Simulation summary

r²SCAN+SOC gives the (110) surface of AgCu3 in P4/mmm (9.5 Å film) a calculated band gap of 0.00 eV.
r²SCAN predicts that a (11-20) slab of ordered BaS0.25Se0.75 in R-3m, No. 166 (film thickness 9.2 Å) has a calculated band gap of 2.35 eV.
r²SCAN gives Al8N2P4SbAs in Amm2, No. 38 a calculated band gap of 0.00 eV.
PBEsol+DMFT predicts that Mo2CoRh5 in Amm2 has a calculated band gap of 0.00 eV.
GGA-PBEsol predicts that a (100) slab of CdNa2GeO4 in I-4, No. 82 (film thickness 5.1 Å) has a calculated band gap of 1.96 eV.
HSE06 gives a (110) slab of barium tin oxide (BaSn2O3) in C2/c, No. 15 (film thickness 15.0 Å) a calculated band gap of 1.64 eV.
HSE06 gives a (110) slab of cesium potassium iridium fluoride (Cs2KIrF6) in Fm-3m, No. 225 (film thickness 6.4 Å) a calculated band gap of 3.37 eV.
GGA-PBEsol gives the Mg-Y-Au compound Mg2YAu2 in I4/mmm, No. 139 a calculated band gap of 0.00 eV.
Experiment gives Ba3GeO (Pnma) an optical gap of 0.58 eV (at an unstated temperature, by diffuse reflectance, on a polycrystal). HSE06 gives the (001) surface of Ba3GeO in Pnma (7.4 Å film) a calculated band gap of 0.33 eV.
vdW-DF2 gives a (10-10) film of Sr-La-Cu compound SrLa2Cu6 (~13 Å thick ({11-20} of the parent hexagonal lattice), outermost Cu replaced by Ag) a calculated band gap of 0.00 eV.
DSH predicts that lutetium molybdenum tungsten nitride (Lu2MoWN6) in R3, No. 146 has a calculated band gap of 2.32 eV.
r²SCAN predicts that potassium rubidium uranium oxide (KRbU2O6) in Fm-3m, No. 225 has a calculated band gap of 1.28 eV.
EV93 gives Au2Hf8SiGeC4 in Imm2, No. 44 a calculated band gap of 0.00 eV.
HSE06+D3(BJ) predicts that Sn2TaS3Te2Se in Cm, No. 8 has a calculated band gap of 0.00 eV.
HSE06 predicts that a (100) slab of cesium rubidium thallium antimonide (CsRbTlSb) in Imm2, No. 44 (film thickness 4.6 Å) has a calculated band gap of 1.09 eV.
HSE06+D3(BJ) gives niobium tungsten sulfide (NbW3S8) in Pm, No. 6 a calculated band gap of 0.00 eV.